{"formula": "Na₂ZnSnSSe₃", "sg": "Cm, No. 8", "xc": "HSE06", "theoretical bandgap [eV]": 1.38}
{"formula": "YTaN2O", "sg": "Pnma", "case": "(100) surface, 5.7 Å film", "xc": "MACE-MPA-0 (machine-learned potential)", "specific surface energy [J/m2]": 1.17}
{"formula": "zinc-blende GaN", "sg": "F-43m", "observed": "GaN (P63mc): volume 11.52 Å³/atom (diffraction)", "xc": "MACE-MPA-0+D3(BJ) (machine-learned potential)", "average volume per atom [Å^3/atom]": 11.4}
{"formula": "TaSeTe", "sg": "P3m1, No. 156", "xc": "HISS", "DOS near E_F (about ±0.2 eV) [states/eV per atom]": 0.500, "average electron speed at the Fermi level [10⁵ m/s]": 5.839}
{"formula": "NbGa11Se18", "sg": "P1", "xc": "SCAN+rVV10", "largest local spin magnetic moment μ_spin [Bohr magnetons]": 1.333}
{"formula": "Zr2NiCu", "sg": "P21/m", "xc": "r²SCAN+rVV10", "average volume per atom [Å^3/atom]": 16.8}
{"formula": "6H-Ba₄Ta₂O₉", "sg": "P6₃/m, No. 176", "case": "Sr(Ta), substituted fraction x = 1/4", "xc": "HSE06", "remark": "doubtful", "theoretical largest gap near E_F [eV]": 1.646}
{"formula": "AgCrP₂S₆", "sg": "P2/c, No. 13", "case": "2D sheet, 2 layers thick", "xc": "LDA", "remark": "not the ground state", "valence band maximum below the vacuum level [eV]": 5.95}
{"formula": "RbAlC₂O₆", "sg": "R3̄, No. 148", "case": "Co(Al), substituted fraction x = 1/4", "xc": "HSE06", "theoretical gap between the highest occupied and lowest unoccupied levels [eV]": 2.694, "net spin magnetisation per cell [Bohr magnetons]": 4, "largest local spin magnetic moment μ_spin [Bohr magnetons]": 3.196}
{"formula": "BaCdBiF", "sg": "P4/nmm", "xc": "r²SCAN", "average volume per atom [Å^3/atom]": 27.0}
{"formula": "Rb₂ZrCl₂I₄", "sg": "C2/m, No. 12", "xc": "r²SCAN+rVV10", "E_form [eV/atom]": -1.88}
{"formula": "Ag₂SiTe₃", "sg": "Cm, No. 8", "case": "Hg(Ag), substituted fraction x = 1/12", "xc": "WC", "remark": "doubtful: it includes the strain energy of another functional's geometry", "ΔE_sub [eV]": 0.15}
{"formula": "face-centered cubic Pd(311) slab", "case": "10.5 Å thin film", "observed": "Pd (Fm-3m): work function 5.12 eV (given as chemical potential of solid metal)", "xc": "PBEsol", "E_vac − E_F [eV]": 5.05}
{"formula": "AgCuTeO(100) slab", "sg": "P4/nmm, No. 129", "case": "7.5 Å thin film", "xc": "SG4", "remark": "doubtful: this method may have relaxed the cell to another structure than the given one", "E_vac − E_F [eV]": 4.87}
{"formula": "Au₄CuGa₂", "sg": "Pbam, No. 55", "case": "Ga(Cu)[0], relative to the pure elements, supercell of 28 atoms", "xc": "PBEsol", "defect formation enthalpy ΔH_f [eV]": -0.13}
{"formula": "SbSI", "sg": "C2/m, No. 12", "case": "Heᵢ[0], calculated in a cell of 36 atoms", "observed": "undoped SbSI (phase not stated): band gap 2.0 eV (approximate value)", "xc": "DD-r²SCANH", "theoretical largest gap near E_F [eV]": 2.173, "theoretical gap between the highest occupied and lowest unoccupied levels [eV]": 2.173}
{"formula": "Sr₂RuH₆(110) slab", "sg": "Fm3̄m, No. 225", "case": "8.0 Å thin film", "xc": "r²SCAN", "valence band maximum below the vacuum level [eV]": 4.01}
{"formula": "TiCoSi", "sg": "P31m, No. 157", "case": "Rh(Si) (next to 6 Co and 3 Ti), substituted fraction x = 1/9", "xc": "PBEsol", "DOS near E_F (about ±0.4 eV) [states/eV per atom]": 0.738}
{"formula": "Zr₂TiS₂Se₄", "sg": "P3m1, No. 156", "case": "Ta(Zr) (next to 6 Se), substituted fraction x = 1/8", "xc": "optB88-vdW", "remark": "doubtful: it includes the strain energy of another functional's geometry", "ΔE_sub [eV]": 1.69}
{"formula": "TaRu₂Ge", "sg": "I4/mmm, No. 139", "xc": "PET-OMAD-S (machine-learned potential)", "bulk modulus K [GPa]": 247}
{"formula": "Ni₂Ge", "sg": "P6₃/mmc, No. 194", "case": "Pt(Ni) (14-fold site), substituted fraction x = 1/24", "xc": "BLYP", "DOS near E_F (about ±0.4 eV) [states/eV per atom]": 0.555}
{"formula": "IrZnGa", "sg": "P6̄2m, No. 189", "case": "Va(Zn)[0], calculated in a cell of 27 atoms", "xc": "PBEsol", "DOS near E_F (about ±0.4 eV) [states/eV per atom]": 0.388}
{"formula": "B₅P₂AsSb₂(100) slab", "sg": "C2, No. 5", "case": "7.7 Å thin film", "xc": "HISS", "remark": "doubtful: it includes the strain energy of another functional's geometry", "specific surface energy [J/m2]": 2.13}
{"formula": "Ir₂Co", "sg": "C2/m, No. 12", "xc": "PBEsol", "DOS near E_F (about ±0.4 eV) [states/eV per atom]": 1.216, "spin polarisation of the electronic states near the Fermi level [%]": -3.44, "largest local spin magnetic moment μ_spin [Bohr magnetons]": 1.414}
{"formula": "ordered In₀.₂₅Al₀.₇₅P₀.₇₅As₀.₂₅", "sg": "Pmm2, No. 25", "case": "Va(Al)[0] (site 3 of 3), calculated in a cell of 32 atoms", "xc": "HSE06", "remark": "doubtful: the moment doesn't fit the electron count, so bands are partly filled on this k-mesh", "theoretical largest gap near E_F [eV]": 1.058, "theoretical gap between the highest occupied and lowest unoccupied levels [eV]": 0.000, "net spin magnetisation per cell [Bohr magnetons]": 2, "largest local spin magnetic moment μ_spin [Bohr magnetons]": 0.432}
{"formula": "ordered NbWSe₃.₅Te₀.₅", "sg": "P1, No. 1", "case": "As(Se) (site 3 of 7), substituted fraction x = 1/14", "xc": "rVV10", "DOS near E_F (about ±0.4 eV) [states/eV per atom]": 0.558}
{"formula": "ordered Ag₅ZnAs₀.₅P₀.₅", "sg": "I4/mmm, No. 139", "xc": "r²SCAN", "average volume per atom [Å^3/atom]": 17.9}
{"formula": "InSbSSe₂", "sg": "P3m1, No. 156", "case": "2D sheet, 1-layer slab", "xc": "rVV10", "reciprocal of the direction-averaged inverse hole effective mass [m₀]": 0.409}
{"formula": "CaFeCoC₂(100) slab", "sg": "I4̄m2, No. 119", "case": "5.1 Å thin film", "xc": "r²SCAN", "average nearest-neighbour interatomic distance [Å]": 2.005, "film thickness t from the outermost nuclear positions [Å]": 3.689, "shortest nearest-neighbor distance [Å]": 1.750}
{"formula": "NiMoF₆", "sg": "R3̄, No. 148", "case": "Mo(Ni)[0], calculated in a cell of 32 atoms", "xc": "r²SCAN", "remark": "doubtful: the result may have an error that comes from the set-up or the analysis", "largest local spin magnetic moment μ_spin [Bohr magnetons]": 1.918}
{"formula": "Ca₂CrTaO₆", "sg": "C2/m, No. 12", "case": "Ti(Cr), substituted fraction x = 1/4", "xc": "PBEsol", "remark": "not the ground state", "largest local spin magnetic moment μ_spin [Bohr magnetons]": 2.307}
{"formula": "Sc4ZrCu", "sg": "P4/mmm", "case": "neutral N interstitial, 24-atom cell", "xc": "mTASK", "DOS near E_F (about ±0.4 eV) [states/eV per atom]": 0.868}